DFT results

At the rVV10 level, monoclinic Sn5S8Se2 [C2/m] shows a cell volume per atom of 24.3 Å3/atom. According to r2SCAN, rhombohedral NbAlC2 [R-3m] has a cell volume per atom of 10.5 Å3/atom. At the PBEsol level, TiVNi2Si4 [I4/mmm] shows a cell volume per atom of 12.1 Å3/atom. At the r2SCAN level, orthorhombic MgCaBa2Ge2 [Pmc21] shows a cell volume per atom of 30.8 Å3/atom. At the PBEsol level, orthorhombic Al4SiN2S [Fmm2] shows a cell volume per atom of 15.1 Å3/atom. According to PBEsol, orthorhombic Au3AgPd2Cr2 [Fmmm] has a cell volume per atom of 15.6 Å3/atom. According to HSE06+D3, monoclinic As2Te2S [C2/m] has a cell volume per atom of 26.2 Å3/atom. According to PBEsol, orthorhombic NiCuAg6La4 [Fmm2] has a cell volume per atom of 22.5 Å3/atom. According to PBEsol, orthorhombic InK2Cl3 [Immm] has a cell volume per atom of 30.6 Å3/atom. According to MACE-MPA-0 (machine-learned potential), tetragonal PtPdFe6 [P4/mmm] has a cell volume per atom of 13.0 Å3/atom. At the r2SCAN level, tetragonal CuNpPO [P4/nmm] shows a cell volume per atom of 14.8 Å3/atom. As measured, it has a volume of 14.57 Å³/atom (100 K, diffraction). According to Stillinger-Weber (force field), orthorhombic Cd4SSeTe2 [Amm2] has a cell volume per atom of 29.9 Å3/atom.